Calculations on cubic boron arsenide [F-43m, no. 216] ((001) plane strained biaxially by +2%) with PBEsol on HSE06 bands + SOC yield an electron mobility at 300 K (mean over directions) of 1969 cm²/(V s), an electron mobility at 300 K (in the strained plane, on average) of 2735 cm²/(V s), an electron mobility at 300 K (normal to the strained plane) of 437.3 cm²/(V s), a hole mobility at 300 K (mean over directions) of 8208 cm²/(V s), a hole mobility at 300 K (in the strained plane, on average) of 8517 cm²/(V s) and a hole mobility at 300 K (normal to the strained plane) of 7591 cm²/(V s). Calculations on rock salt calcium sulfide [Fm-3m, no. 225] (uniaxially strained by +2.4% along [001]) with PBEsol on HSE06 bands + SOC yield an electron mobility at 300 K (mean over directions) of 72.52 cm²/(V s), an electron mobility at 300 K (along the stress) of 73.32 cm²/(V s) and an electron mobility at 300 K (across the stress, on average) of 72.11 cm²/(V s). Calculations on zinc blende indium phosphide ((001) plane strained biaxially by -1%) with PBEsol on HSE06 bands + SOC yield an electron mobility at 300 K (mean over directions) of 3693 cm²/(V s), an electron mobility at 300 K (in the strained plane, on average) of 3709 cm²/(V s), an electron mobility at 300 K (normal to the strained plane) of 3662 cm²/(V s), a hole mobility at 300 K (mean over directions) of 220.0 cm²/(V s), a hole mobility at 300 K (in the strained plane, on average) of 234.7 cm²/(V s) and a hole mobility at 300 K (normal to the strained plane) of 190.5 cm²/(V s). Measurements on unstrained InP (F-43m) find an electron mobility of 0.47 m²/(V s) (intrinsic) and a hole mobility of 150 cm²/(V s) (295 K). With PBEsol on HSE06 bands + SOC, we obtain for rock-salt CaSe [Fm-3m] (at 3 GPa) an electron mobility at 300 K (mean over directions) of 95.36 cm²/(V s) and a hole mobility at 300 K (mean over directions) of 59.55 cm²/(V s).